Crystal  Symmetry  System  measured  Method  Remark  Result
IrNiGe2Si2  R-3m  -  -  DFT (PBEsol)  -  DOS near E_F (about ±0.4 eV) 0.320 states/eV per atom
alpha-lithium iodate  -  (10-10) surface, 18.7 Å slab  -  vdW-DF-C09  -  conduction band minimum below the vacuum level 3.01 eV
Cs2CuMnCl6  I4/mmm, tetragonal  (1 0 0) surface, 14.4 Å slab  -  DFT (PBEsol)  -  surface formation energy 0.12 J m⁻²
spinel cadmium indate  -  -  volume 13.75 Å³/atom (diffraction)  MACE-MPA-0 (machine-learned potential)  -  cell volume per atom 14.5 Å3/atom
ScPtPdZn  I-4m2, tetragonal  (1 0 0) surface, 8.2 Å slab  -  DFT (r2SCAN)  -  surface formation energy 1.61 J m⁻²
Cu2MoSe4  I-42m, tetragonal  free-standing 2D crystal, layer count 1  -  r2SCAN+rVV10  -  cleaving energy 0.34 J m⁻²
La3Ir7Pt2  C2/m, monoclinic  hafnium incorporated on the lanthanum sublattice (16-fold site), sublattice concentration 1/9  -  r2SCAN+SOC  -  DOS near E_F (about ±0.4 eV) 0.757 states/eV per atom
MnCu4S5  I-4, tetragonal  -  -  hybrid DFT (HSE06)  doubtful: it includes the strain energy of another functional's geometry  E_form -0.23 eV per atom